{"formula": "SrCd2As2 (strontium cadmium arsenide)", "sg": "P-3m1, no. 164", "case": "[0001] axis strained uniaxially by +0.8%", "xc": "DFT (r2SCAN)", "lattice constant a [Å]": 4.473, "lattice constant c [Å]": 7.511, "density [g/cm³]": 5.899, "mean distance to the nearest neighbour [Å]": 2.822, "shortest distance from Sr to its first shell of neighbours [Å]": 3.200, "longest distance from Sr to its first shell of neighbours [Å]": 3.200, "experiment": "unstrained SrCd2As2 (P-3m1): a = 4.46, c = 7.42 Å"}
{"formula": "NbS (niobium sulfide)", "sg": "P-6m2, no. 187", "case": "under biaxial strain of +1.5% in the (0001) plane", "xc": "DFT (r2SCAN)", "lattice constant a [Å]": 3.350, "lattice constant c [Å]": 3.282, "density [g/cm³]": 6.506, "mean distance to the nearest neighbour [Å]": 2.536, "shortest distance from Nb to its first shell of neighbours [Å]": 2.536, "longest distance from Nb to its first shell of neighbours [Å]": 2.536, "experiment": "unstrained NbS (WC type, P-6m2): a = 3.32, c = 3.23 Å (S-poor, in equilibrium with Nb, X-ray powder diffraction)"}
{"formula": "Sc5Ge3 (scandium germanide)", "sg": "P6_3/mcm, no. 193", "xc": "DFT (r2SCAN)", "lattice constant a [Å]": 7.936, "lattice constant c [Å]": 5.902, "density [g/cm³]": 4.567, "mean distance to the nearest neighbour [Å]": 2.757, "shortest distance from Ge to its first shell of neighbours [Å]": 2.724, "longest distance from Ge to its first shell of neighbours [Å]": 3.405, "experiment": "a = 7.939, c = 5.883 Å (Mn5Si3 type, x-ray diffraction)"}
{"formula": "Pd5Cu3 intermetallic", "sg": "P4/mmm, no. 123", "xc": "DFT (r2SCAN)", "lattice constant a [Å]": 2.742, "lattice constant c [Å]": 14.56, "density [g/cm³]": 10.96, "mean distance to the nearest neighbour [Å]": 2.615, "shortest distance from Pd to its first shell of neighbours [Å]": 2.614, "longest distance from Pd to its first shell of neighbours [Å]": 2.796}
{"formula": "O6PVZn", "sg": "Cm, no. 8", "xc": "hybrid DFT (HSE06)", "remark": "doubtful: two programs disagree under PBEsol", "lattice constant a [Å]": 9.678}
{"formula": "NiSi2P3", "sg": "Imm2", "case": "-3% uniaxial strain along [001]", "xc": "DFT (r2SCAN)", "lattice constant a [Å]": 3.546, "lattice constant b [Å]": 11.17, "lattice constant c [Å]": 5.127, "density [g/cm³]": 3.398, "mean distance to the nearest neighbour [Å]": 2.195, "shortest distance from Si to its first shell of neighbours [Å]": 2.235, "experiment": "NiSi2P3 (Imm2): a = 3.505, b = 11.071, c = 5.307 Å (X-ray diffraction, on the paper's own axes)"}
{"formula": "CCl2F3I", "sg": "Cmce", "xc": "r²SCAN+D3(BJ)", "lattice constant a [Å]": 6.885, "lattice constant b [Å]": 8.012, "lattice constant c [Å]": 21.34, "density [g/cm³]": 3.011, "mean distance to the nearest neighbour [Å]": 1.783, "shortest distance from F to its first shell of neighbours [Å]": 1.311}
{"formula": "WCrNi6 intermetallic", "sg": "Pmm2, no. 25", "case": "[010] axis strained uniaxially by +1%", "xc": "DFT (PBEsol)", "lattice constant a [Å]": 4.099, "lattice constant b [Å]": 4.997, "lattice constant c [Å]": 4.334, "density [g/cm³]": 11.00, "mean distance to the nearest neighbour [Å]": 2.460, "shortest distance from Cr to its first shell of neighbours [Å]": 2.467}
{"formula": "C14H10Cl4FeO2S7", "sg": "P-1, no. 2", "case": "at 4 gigapascals", "xc": "r²SCAN+D3(BJ)", "lattice constant a [Å]": 6.808, "lattice constant b [Å]": 8.847, "lattice constant c [Å]": 16.21, "density [g/cm³]": 2.334, "mean distance to the nearest neighbour [Å]": 1.422, "shortest distance from H to its first shell of neighbours [Å]": 1.077}
{"formula": "RbAuF4", "sg": "P4/mmm", "xc": "DFT (r2SCAN)", "lattice constant a [Å]": 4.258, "lattice constant c [Å]": 6.372, "density [g/cm³]": 5.152, "mean distance to the nearest neighbour [Å]": 2.240, "longest distance from Au to its first shell of neighbours [Å]": 2.129, "experiment": "RbAuF4 (KBrF4 type, I4/mcm): density = 5.25 g/cm³ (powder, X-ray density)"}
{"formula": "C5H8N4O4", "sg": "Cc, no. 9", "xc": "r²SCAN+D3(BJ)", "lattice constant a [Å]": 15.99, "lattice constant b [Å]": 4.939, "lattice constant c [Å]": 10.20, "density [g/cm³]": 1.650, "mean distance to the nearest neighbour [Å]": 1.114, "β of the conventional cell [°]": 109.9, "experiment": "a = 16.047, b = 5.028, c = 10.388 Å (single crystal, 100 K, single-crystal X-ray diffraction, on the paper's own axes)"}
{"formula": "nevskite (BiSe)", "case": "[1-100] axis strained uniaxially by -1.5%", "xc": "r²SCAN+D3(BJ)", "lattice constant a [Å]": 4.172, "lattice constant c [Å]": 23.53, "density [g/cm³]": 8.008, "mean distance to the nearest neighbour [Å]": 2.911, "shortest distance from Se to its first shell of neighbours [Å]": 2.843, "longest distance from Se to its first shell of neighbours [Å]": 3.092, "experiment": "unstrained BiSe (P-3m1): a = 5.99 Å (298 K); unstrained BiSe (hexagonal, P-3m1): density = 8.4 g/cm³"}
{"formula": "Sr3Cr2O8 (strontium chromium oxide)", "sg": "R-3m, no. 166", "xc": "DFT (r2SCAN)", "lattice constant a [Å]": 5.568, "lattice constant c [Å]": 20.26, "density [g/cm³]": 4.532, "mean distance to the nearest neighbour [Å]": 1.885, "experiment": "a = 5.572, c = 20.172 Å (trigonal R-3m, 300 K, powder XRD)"}
{"formula": "CrIr3 intermetallic", "sg": "Pm-3m, no. 221", "case": "[111] axis strained uniaxially by +0.75%", "xc": "DFT (r2SCAN)", "lattice constant a [Å]": 3.812, "density [g/cm³]": 18.84, "mean distance to the nearest neighbour [Å]": 2.688, "shortest distance from Ir to its first shell of neighbours [Å]": 2.688, "longest distance from Ir to its first shell of neighbours [Å]": 2.704, "mean transverse strain [%]": -0.120, "experiment": "unstrained CrIr3 (α', ordered Cu3Au type, Pm-3m): a = 3.801 Å"}
{"formula": "GeH4", "sg": "C2/c, no. 15", "case": "at 2 gigapascals", "xc": "r²SCAN+D3(BJ)", "lattice constant a [Å]": 7.844, "lattice constant b [Å]": 3.992, "lattice constant c [Å]": 7.751, "density [g/cm³]": 2.458, "mean distance to the nearest neighbour [Å]": 1.518, "mean distance from the Ge site to its 4 nearest neighbours [Å]": 1.518}
{"formula": "Cu2HgS3SnTe", "sg": "Cm, no. 8", "xc": "DFT (PBEsol)", "lattice constant a [Å]": 8.050, "lattice constant b [Å]": 8.069, "lattice constant c [Å]": 6.868, "density [g/cm³]": 6.091, "mean distance to the nearest neighbour [Å]": 2.373, "β of the conventional cell [°]": 125.0}